Calculated properties

CoCrRhSe4 (Cm) was studied in PET-OMat-S (machine-learned potential), where its volume per atom equals 17.7 Å3/atom.
Within PBEsol, Ga4ScTa2 (I4/mmm) (+1.5% biaxial strain in the (001) plane) is found to have a volume per atom of 17.2 Å3/atom.
Within r²SCAN+D3(BJ), urea phase IV (CH4N2O) is found to have a volume per atom of 8.1 Å3/atom.
Within PBEsol, manganese monotelluride (MnTe) (P4_2/mnm) (remark: not the ground state) is found to have a volume per atom of 31.9 Å3/atom. Experiment gives MnTe (P63/mmc) a volume of 24.89 Å³/atom (diffraction).
Within PBEsol, Pb4Se5Sn2Te (P3m1) is found to have a volume per atom of 28.5 Å3/atom.
Rh2RuSn3U3 (P-6) (+1% biaxial strain in the (0001) plane) was studied in r²SCAN (remark: doubtful), where its volume per atom equals 21.4 Å3/atom.
Within PBEsol, Sc2Co2Al (Immm) is found to have a volume per atom of 15.4 Å3/atom.
Ge2HgMgP4 (I-4) (+2.4% uniaxial strain along [001]) was studied in TM, where its volume per atom equals 22.0 Å3/atom.
Mg2NiO6Pd (R3) was studied in PBEsol, where its volume per atom equals 9.9 Å3/atom.
PtSi2Zr2 (Immm) was studied in PBEsol, where its volume per atom equals 16.6 Å3/atom.
CrB-type niobium monoboride (Cmcm) (-1% uniaxial strain along [100]) was studied in r²SCAN, where its volume per atom equals 11.3 Å3/atom. In experiments on unstrained NbB (Cmcm), the volume is 11.39 Å³/atom (diffraction).
F6HgIr (R-3) was studied in SevenNet-0 (machine-learned potential), where its volume per atom equals 15.2 Å3/atom.
Within r²SCAN, Cs2O6RbRh (Fm-3m) (+1% biaxial strain in the (001) plane) is found to have a volume per atom of 19.5 Å3/atom.
Within GFN1-xTB (tight binding), Co2HfNiSi5 (P3m1) is found to have a volume per atom of 15.4 Å3/atom.
NpPd2Si2 (I4/mmm) (+1.2% biaxial strain in the (110) plane) was studied in r²SCAN (remark: not the ground state), where its volume per atom equals 17.5 Å3/atom.
Within PBEsol, AsPSr2Zn (Cmc2_1) (at 4 GPa) is found to have a volume per atom of 23.7 Å3/atom.
Within PBEsol, O8P2Zn3 (P-1) (-2.25% uniaxial strain along [010]) is found to have a volume per atom of 11.2 Å3/atom. Measurements on unstrained O8P2Zn3 (C2/c) find a volume of 12.80 Å³/atom (diffraction).
Within AM05, AlRh7 (Fm-3m) is found to have a volume per atom of 13.4 Å3/atom.
Within HSE06, rubidium hydroselenide (RbHSe) (P2_1/m) is found to have a volume per atom of 30.2 Å3/atom.
Li2Rb2SeTe (P4mm) was studied in PBEsol, where its volume per atom equals 28.6 Å3/atom.
Within HSE06+D3(BJ), tantalum(IV) oxide (TaO2) (R-3m) is found to have a volume per atom of 12.0 Å3/atom. In the lab, TaO2 (I41/a) shows a volume of 11.31 Å³/atom (diffraction).
Within N12, ZrMn2Zn3 (P4/mmm) (-2% biaxial strain in the (001) plane) is found to have a volume per atom of 14.6 Å3/atom.
Within SevenNet-l3i5 (machine-learned potential), AlNaO4Si (I-4) is found to have a volume per atom of 13.8 Å3/atom. When AlNaO4Si (P32) is measured, the volume is 13.44 Å³/atom (300 K, diffraction).
Within r²SCAN, F6ScTl (R-3) is found to have a volume per atom of 15.3 Å3/atom.